First-principles data

V2ErYO8 (I-4), biaxially strained by -1.5% in the (001) plane | MACE-MPA-0+D3(BJ) (machine-learned potential) | volume: 11.8 Å³/atom
NiCoLa2 (R3m), at 4 GPa | PBE | volume: 23.3 Å³/atom
AlGaIn2N4 (Pm), +1% [010] uniaxial strain | GFN1-xTB (tight binding) | volume: 15.0 Å³/atom
hcp Ti | EAM (force field) | volume: 17.9 Å³/atom; vs measured: volume = 17.66 Å³/atom (diffraction)
NbTaLi2O6 (R3) | PBE | volume: 11.5 Å³/atom
ReNbS2Se2 (P3m1) | PBE+D3(BJ) | volume: 18.9 Å³/atom
Ge2Si5 (Cm), at 2 GPa | Tersoff (force field) | volume: 20.3 Å³/atom
Mg3ZnO4 (P4/mmm), at 10 GPa | PBE | volume: 9.3 Å³/atom
B1 TiC, at 9 GPa | PET-OMat-S (machine-learned potential) | volume: 9.9 Å³/atom; vs measured: TiC (Fm-3m) at ambient pressure: volume = 10.13 Å³/atom (diffraction)
α-Si3N4, +0.5% [1-100] uniaxial strain | MACE-MPA-0+D3(BJ) (machine-learned potential) | volume: 10.5 Å³/atom; vs measured: unstrained Si3N4 (P31c): volume = 10.49 Å³/atom (diffraction)
ReTaS4 (P-3m1), at 6 GPa | PBE+D3(BJ) | volume: 16.4 Å³/atom
RuAl3Sc4 (Im-3m) | PET-OMat-S (machine-learned potential) | volume: 18.5 Å³/atom
TiZrBa2O6 (P4/mmm) | PBE+U | volume: 14.3 Å³/atom
Ga2InLuO6 (R3), biaxially strained by -1.6% in the (0001) plane | PBEsol | volume: 11.1 Å³/atom
Bi2Th (P4/nmm) | r2SCAN+SOC | volume: 32.2 Å³/atom; vs measured: volume = 31.27 Å³/atom (diffraction)
Ti2SrBaS6 (P4/mmm) | SevenNet-l3i5 (machine-learned potential) | volume: 22.3 Å³/atom